## rhombohedral MgSb2VO6 (space group R3, rhombohedral)
PBE+U results
volume: 13 Å³ per atom

## tetragonal molybdenum vanadium nitride (MoVN2) (space group P4/mmm, tetragonal), at 10 GPa
PET-OMAD-S (machine-learned potential) results
volume: 9 Å³ per atom

## cubic Mg4TeO7 (space group F-43m, cubic), (001) in-plane biaxial strain of -3.6%
PET-OMat-S (machine-learned potential) results
volume: 13 Å³ per atom

## tetragonal intermetallic Li3In (space group I4/mmm, tetragonal)
PBEsol results
volume: 18 Å³ per atom

## trigonal intermetallic IrRhNiAl3 (space group P3m1, trigonal)
PBEsol results
volume: 13 Å³ per atom

## B1 YTe
LAK results
volume: 31 Å³ per atom
measured: volume 28.57 Å³/atom (diffraction)

## rhombohedral Si5Ge2Sn3 (space group R3m, rhombohedral), at 6 GPa
GFN1-xTB (tight binding) results
volume: 24 Å³ per atom

## trigonal Cd2ZnS2Se (space group P3m1, trigonal), +2.4% strain applied along the [11-20] axis
PBE results
volume: 25 Å³ per atom

## TiPtSiGe (space group Pmc21), +1.5% biaxial strain in the (001) plane
PET-OMAD-S (machine-learned potential) results
remark: doubtful: it relaxed to a cell whose proportions differ from the given one's by over 8%
volume: 16 Å³ per atom

## orthorhombic chromium antimonide (CrSb2) (space group Pnn2, orthorhombic), -3.6% strain applied along the [010] axis
CHGNet 0.3.0 (machine-learned potential) results
volume: 23 Å³ per atom
measured: unstrained CrSb2 (Pnnm): volume 22.59 Å³/atom (diffraction)

## rutile GeO2 (space group P42/mnm), started as rutile
SCAN results
volume: 9 Å³ per atom
measured: volume 9.26 Å³/atom (diffraction)

## tetragonal cadmium zinc sulfide (CdZnS2) (space group P-4m2, tetragonal)
PBE results
volume: 23 Å³ per atom

## MnNiP (space group P-62m), -1.2% biaxial strain in the (0001) plane
LDA results
volume: 11 Å³ per atom

## tetragonal manganese sulfide (MnS) (space group I-4m2, tetragonal), (001) in-plane biaxial strain of -1%
PET-OMat-S (machine-learned potential) results
volume: 22 Å³ per atom
measured: unstrained MnS (F-43m): volume 21.95 Å³/atom (diffraction)

## PbSb2O6 (space group P-31m), +0.8% biaxial strain in the (10-10) plane
PET-OMat-S (machine-learned potential) results
volume: 15 Å³ per atom
measured: unstrained PbSb2O6 (P-31m): volume 14.49 Å³/atom (diffraction)

## WC-type NbN
PBEsol results
volume: 11 Å³ per atom
measured: volume 10.44 Å³/atom (diffraction)

## orthorhombic In2AlGaP3As (space group Pmm2, orthorhombic)
PBE results
volume: 24 Å³ per atom

## Sr3Hf2TiO9 (space group P4/mmm)
MACE-MPA-0 (machine-learned potential) results
volume: 14 Å³ per atom

## NbVN2 (space group P3m1)
PBE results
volume: 10 Å³ per atom

## tetragonal zinc copper oxide (ZnCuO2) (space group P4mm, tetragonal)
rev-vdW-DF2 results
volume: 12 Å³ per atom

## monoclinic GeSi5 (space group Pm, monoclinic)
MACE-MPA-0 (machine-learned potential) results
volume: 21 Å³ per atom

## tetragonal Li2CaGeO4 (space group I-42m, tetragonal), (001) in-plane biaxial strain of -1.5%
PBEsol results
volume: 11 Å³ per atom
measured: unstrained Li2CaGeO4 (I-42m): volume 10.89 Å³/atom (diffraction)

## rhombohedral Na3H6TaO7 (space group R3, rhombohedral), (0001) in-plane biaxial strain of +0.8%
PBE results
volume: 10 Å³ per atom

## tetragonal SrAgSeBr (space group P4/nmm, tetragonal)
PBEsol results
volume: 25 Å³ per atom

## orthorhombic TiSi3O8 (space group Cmmm, orthorhombic)
PET-OMAD-S (machine-learned potential) results
volume: 8 Å³ per atom

## trigonal CdGeSb2Se5 (space group P3m1, trigonal), (0001) in-plane biaxial strain of -1%
rev-vdW-DF2 results
volume: 25 Å³ per atom

## HfNb2CN2 (space group C2)
PET-OMat-S (machine-learned potential) results
volume: 11 Å³ per atom

## Ag2ClBr (space group R-3m)
PBE results
volume: 23 Å³ per atom

## trigonal barium lanthanum titanium oxide (Ba2LaTi3O9) (space group P-3m1, trigonal)
PET-OMat-S (machine-learned potential) results
volume: 13 Å³ per atom

## rhombohedral magnesium tin antimonide (MgSnSb2) (space group R3m, rhombohedral)
MACE-MPA-0 (machine-learned potential) results
volume: 35 Å³ per atom

## NiAs-type MoN (space group P6_3/mmc, hexagonal), at 10 GPa
PET-MAD-S 1.6 (machine-learned potential) results
volume: 10 Å³ per atom
measured: MoN (P63mc) at ambient pressure: volume 10.01 Å³/atom (diffraction)

## orthorhombic cadmium tin zinc oxide (Cd2SnZnO4) (space group Amm2, orthorhombic), at 6 GPa
LDA results
remark: doubtful: it relaxed to a cell whose proportions differ from the given one's by over 8%
volume: 12 Å³ per atom